crystal  space group  functional  atomic volume [Å³/atom]  expt.
TiTaGe2Si2  F222  PBEsol  14.8  -
LaYTaNbO8  C2  MACE-MPA-0 (machine-learned potential)  13.4  -
Tl2Ga2Se2TeS  Fmm2  PBE  28.6  -
TiMoC  I-4m2  PBEsol  12.6  -
zinc-blende GaSb  F-43m  PBE+D3(BJ)  28.8  -
alpha-SnO  P4/nmm  LDA  16.7  volume = 17.48 Å³/atom (diffraction)
Ga2SeS  P3m1  PBE+D3  23.6  -
TiNbMn3Fe  Cmc2_1  PET-OMat-S (machine-learned potential)  12.8  -